DFT results

Cu2CdTiS4 (100) in I-42m, No. 121, film thickness 5.4 Å by DFT-PBE => VBM depth below vacuum 5.9 eV
Ti2CN (11-20) in R-3m, No. 166, film thickness 6.0 Å by DFT-PBEsol => work function 3.8 eV
Hg4ZnCdTe6 in C2 by DFT-PBEsol (remark: doubtful) => CBM effective mass 0.26 mₑ
PbBi in P21/m, (010) surface, 4.5 Å film by DFT-PBEsol => average nearest-neighbor distance 3.129 Å, film thickness measured between the outermost atomic centers 2.393 Å, minimum nearest-neighbour distance 3.089 Å
Mg2YB6 in P2/m, Lu substituting for Y, 1 in 4 by optB88-vdW => mean density of states in a window of roughly ±0.4 eV centred on E_F 0.190 states/eV per atom
YTaO4 in P21, H substituting for O (site 2 of 4), 1 in 16 by DFT-PBE => lattice constant a 5.237 Å, b lattice parameter 5.226 Å, length of lattice vector c 5.399 Å, doped-site bond distance d_avg, averaged over the 2 nearest neighbours 2.124 Å, relative change in volume per atom 0.182 %
ordered Zr0.5Ti0.5Si2 (110) in F222, No. 22, film thickness 8.6 Å by DFT-PBEsol => work function 4.0 eV
BiSb3O4Br4, Sn substituting for Sb (Sn_{Sb}) (site 2 of 2) in a sheet, site fraction 1/6 by DFT-r2SCAN => lattice constant a 5.412 Å, thickness between the outermost atoms 5.666 Å, doped-site bond distance d_avg, averaged over the 4 nearest neighbours 2.213 Å, ΔA_atom/A_atom -0.081 %
L12 Pd3Fe (111) in Pm-3m, No. 221, film thickness 6.7 Å by DFT-PBE => total magnetic moment per atom 1.0 μB per atom
Ni2TiSnO6 in R3 by DFT-PBEsol => ΔH_f -1.7 eV/atom
Sn2SeS3 in P-3m1, sheet, 2 layers by PBE0@PBE => VBM depth below vacuum 7.3 eV
In3NPSb in P3m1 by WC => mean density of states in a window of roughly ±0.4 eV centred on E_F 0.209 states/eV per atom
L11 NiCu in R-3m, (11-20) surface, 4.9 Å film by DFT-PBEsol => work function 4.6 eV
WSSe, sheet by HSE06@PBE => calculated widest DOS gap near the Fermi level E_F 2.275 eV, calculated energy gap between occupied and unoccupied states 2.275 eV
TiNbO4 (100) in I-4m2, No. 119, film thickness 5.9 Å by DFT-PBE => mean density of states in a window of roughly ±0.2 eV centred on E_F 0.319 states/eV per atom, spin polarization near the Fermi level 24.87 %, largest local spin magnetic moment μ_spin 0.306 μB
Fe3Co2Ni in Cmmm, (010) surface, 5.8 Å film by DFT-PBE => specific surface energy 2.3 J/m2
sinoite (disilicon dinitride oxide), B substituting for Si (B_{Si}), site fraction 1/12 by DFT-PBE => net μ_spin per cell 1 μB, largest local spin magnetic moment μ_spin 0.195 μB
NaCl-type cerium monosulfide (110), film thickness 7.9 Å by revPBE => calculated VBM–CBM gap 0.0 eV; vs experimental value: bulk CeS (cubic, Fm-3m): band gap = 0 eV (metallic, no gap)
cesium hexafluoroniobate(V) in R-3, No. 148, (11-20) surface, film thickness 12.0 Å by rSCAN (remark: doubtful: it includes the strain energy of another functional's geometry) => specific surface energy 0.1 J/m2
germanium carbide, 2D sheet by PBE+D3(BJ) => electron affinity (EA) 2.7 eV
TlAlF4 in I4/mcm, Si substituting for Al, 1 in 4 by DFT-PBE => doped-site bond distance d_avg, averaged over the 6 nearest neighbours 1.717 Å, relative change in volume per atom 9.784 %
hcp Ag in P63/mmc by WC => atomic volume 17 Å^3/atom; vs experimental value: volume = 17.81 Å³/atom (diffraction)
In2GaP2As (010) in Imm2, No. 44, film thickness 8.3 Å by PBE+D3(BJ) (remark: doubtful: it includes the strain energy of another functional's geometry) => specific surface energy 0.8 J/m2
InSb, (110) film, about 12 Å thick by HSE06@PBE => VBM depth below vacuum 4.8 eV